Formula	Symmetry	System	Method	Volume [Å³/atom]	experimental value
Sn2Mg3S4Se	R3m	-	r²SCAN	26.8	-
CaGaAlSe2TeS	P1	-	GGA-PBEsol	26.3	-
SrCdS2O8	R-3	-	r²SCAN	12.5	-
Hf2IrAl5	C2/m	-	HSE	17.0	-
Y3NiAl3Ge2	P-62m	-	DFT-LDA	18.3	volume 19.31 Å³/atom (diffraction)
Sr2LuInTe4	Cmmm	P2/m-type order, 62% pairs of dissimilar atoms	PET-OMat-S (machine-learned potential)	36.1	-
Sr2Zn3Ga4Si	P-4m2	-1.6% (001) biaxial strain	PET-MAD-S 1.6 (machine-learned potential)	19.6	-
Hf2TiPd2Ni2Sb4	Pm	8 GPa	GGA-PBEsol	17.6	-